Relaxed structures from a DFT study of InGaZnO4 (R3m) with Lu on 6.25% of the Ga sites (7.7×10²⁰ cm⁻³); crystal with Ga and Zn in separate layers, periodic array of neutral dopants, at the undoped r2SCAN lattice

They can include metastable forms, forms that only their symmetry keeps from distorting, and reference structures, such as a clean host or a free molecule. Many lattices were held, and may come from another functional.

A doped cell (15 Ga, 16 In, 1 Lu, 64 O and 16 Zn atoms), relaxed in r2SCAN on the undoped crystal's lattice:
112
Lattice="-6.6213 3.8228 8.5883 6.6213 3.8228 8.5883 0 7.6456 -8.5883" pbc="T T T"
O 0.135 7.723 -6.093
O 0.004 3.828 -4.1
O 1.653 6.684 -4.1
O -3.304 9.558 -4.1
O -0.007 9.558 -4.1
O 3.313 9.559 -4.113
O -1.655 6.69 -3.97
In 0.009 7.651 -2.979
O 0.024 5.72 -1.95
O -1.655 8.629 -1.95
O 1.67 8.61 -1.979
Zn 0.005 5.731 0.01
Zn -1.655 8.607 0.01
Zn 1.657 8.602 -0.012
O 4.966 10.513 0.343
O 0.005 1.929 0.543
O 3.298 7.632 0.543
O -4.948 10.508 0.543
O 1.637 10.508 0.543
O -1.655 4.775 0.555
O 1.661 4.775 0.555
O -3.313 7.647 0.555
O 0.003 7.647 0.555
O -1.655 10.519 0.555
Ga 0.032 1.953 2.526
O -1.655 2.863 2.507
O 1.674 2.885 2.517
Ga -1.655 4.778 2.524
Ga 1.651 4.781 2.523
O -3.309 5.735 2.496
O -0.002 5.735 2.496
O 3.305 5.709 2.517
Ga -3.311 7.646 2.524
Ga 0 7.646 2.524
Ga 3.29 7.597 2.526
O 4.966 8.446 2.495
O -4.969 8.603 2.507
O -1.655 8.599 2.496
O 1.659 8.603 2.507
Ga -4.914 10.519 2.526
Ga -1.655 10.507 2.523
Ga 1.603 10.519 2.526
Lu 4.966 10.513 2.49
O -3.286 11.476 2.517
O -0.025 11.476 2.517
O 3.176 11.546 2.495
O -4.95 4.788 4.471
O -1.655 4.782 4.472
O 1.64 4.788 4.471
O 4.966 4.775 4.475
O -3.308 7.644 4.472
O -0.003 7.644 4.472
O 3.306 7.651 4.488
O -1.655 10.495 4.471
O 1.658 10.506 4.488
O -0.003 13.381 4.475
In 1.651 2.87 5.532
In -3.308 5.736 5.547
In -0.003 5.736 5.547
In 3.306 5.737 5.532
In -1.655 8.598 5.547
In -3.31 11.463 5.532
In 0 11.463 5.532
In -1.655 2.871 5.552
In -4.962 8.599 5.552
In 1.652 8.599 5.552
In 4.966 8.591 5.609
In 3.302 11.474 5.609
O -3.31 3.83 6.603
O 0 3.83 6.603
O 3.29 3.835 6.578
O -4.96 6.687 6.603
O -1.655 6.69 6.609
O 1.649 6.687 6.603
O 4.966 6.673 6.609
O 3.287 9.543 6.638
O -3.305 9.553 6.603
O -0.006 9.553 6.603
O -1.655 12.401 6.578
O 1.641 12.432 6.609
Zn -6.582 3.846 8.538
Zn 3.271 3.846 8.538
Zn -1.655 12.378 8.538
Zn -3.302 3.827 8.565
Zn -0.009 3.827 8.565
Zn -4.958 6.696 8.565
Zn -1.655 6.69 8.578
Zn 1.647 6.696 8.565
Zn 4.966 6.689 8.576
Zn -3.311 9.547 8.565
Zn 0.001 9.547 8.565
Zn 3.306 9.554 8.599
Zn 1.654 12.425 8.576
O -3.311 5.734 9.143
O 0.001 5.734 9.143
O 3.306 5.752 9.132
O -1.655 8.602 9.143
O 1.65 8.598 9.144
O 0.013 11.455 9.132
Ga -3.304 5.738 11.114
Ga -0.007 5.738 11.114
Ga 3.279 5.776 11.114
O -1.655 6.69 11.089
O 1.636 6.707 11.105
Ga -1.655 8.593 11.114
Ga 1.66 8.604 11.112
O 0.006 9.532 11.105
Ga 0.02 11.42 11.114
In 1.66 6.693 14.12
In 0.005 9.56 14.12
In -1.655 6.69 14.158
O 0.02 7.657 15.166
